Calculated properties

formula & space group & system & method & remark & theoretical minimum direct band gap [eV] & measured \\
\hline
triclinic H$_2$SO$_3$ & P1 & constrained to the H$_2$SeO$_3$ lattice & HSE06@PBE & - & 7.138 & - \\
monoclinic W$_2$Mo$_2$S$_7$Se & Pm & (001) plane strained biaxially by -2.4%, remaining dimensions unchanged & r2SCAN+D3(BJ) & - & 1.427 & - \\
hexagonal AlN & P6$_3$/mmc & - & rev-vdW-DF2 & - & 2.595 & AlN (F-43m): smallest direct gap = 5.93 eV (film, spectroscopic ellipsometry) \\
orthorhombic Sr$_2$SnS$_4$ & Ama2 & - & GGA-PBEsol & - & 2.376 & - \\
trigonal Ga$_5$AlN$_6$ & P3m1 & - & GGA-PBEsol & - & 2.139 & - \\
rhombohedral Li$_2$HfMoO$_6$ & R3 & - & AM05 & - & 3.114 & - \\
trigonal Mo$_2$SeTe$_3$ & P3m1 & +2% axial strain in the [0001] direction & LDA (VWN) & - & 0.744 & - \\
orthorhombic Ge$_3$Si$_3$N$_8$ & Imm2 & - & optB88-vdW & - & 1.907 & - \\
monoclinic In$_2$GaAlAs$_4$ & Pm & - & r2SCANh & - & 0.829 & - \\
CaCdCo4O8 & F-43m & at 20 GPa & HSE & - & 3.889 & - \\
rhombohedral LaAlO3 & R-3c & - & HSE06@PBE & - & 5.991 & band gap = 5.6 eV (single crystal, optical measurement) \\
trigonal W$_2$SSe$_3$ & P3m1 & - & GW (G0W0 from PBE) & - & 1.744 & - \\
tetragonal Mg$_4$CBr$_4$ & I4/mmm & under 6 GPa & GGA-PBEsol & - & 1.203 & - \\
tetragonal HfZr$_2$SiO$_8$ & I$\bar{4}$ & constrained to the HfZr$_2$TiO$_8$ lattice & GGA-PBEsol & - & 4.042 & - \\
W$_2$S$_3$Se & - & 2D sheet, ε$_{biax}$ = -2% in plane & GGA-PBE & - & 1.792 & - \\
anatase-type ZrO2 & I41/amd & - & GW (G0W0 from PBE) & - & 5.914 & ZrO2 (monoclinic, P21/c): smallest direct gap = 5.3 eV (electron energy loss spectroscopy) \\
SnSi11 & Cm & at 8 GPa & HSE & doubtful: the step to a band edge, which was taken from another method's bands, may not hold here & 0.454 & - \\
α-HScO$_2$ & Pnma & - & GGA-PBEsol & - & 4.710 & - \\
cubic WCl$_6$ & Im$\bar{3}$m & - & rev-vdW-DF2 & - & 1.956 & - \\
TlInS$_2$-III & - & - & PW91 & - & 1.164 & TlInS2 (monoclinic layered, C2/c): smallest direct gap = 2.28 eV (300 K, optical measurements) \\
hexagonal KAl$_4$O$_6$I & P6/mmm & - & HSEsol & - & 2.801 & - \\
matlockite (PbFCl) & P4/nmm & +3% biaxial strain in the (001) plane & GW (G0W0 from PBE) & - & 4.784 & unstrained PbFCl (P4/nmm): band gap = 5.2 eV (single crystal, reflection spectroscopy) \\
orthorhombic AgNO$_2$ & Imm2 & +1.2% axial strain in the [100] direction & HSE06@PBE & - & 3.333 & - \\
Mg2Si & Fm-3m & - & GGA-PBEsol & doubtful: the gap is so narrow that the bands may be crossed or inverted & 1.887 & smallest direct gap = 2.17 eV (roughly, at 77 K, by reflectivity) \\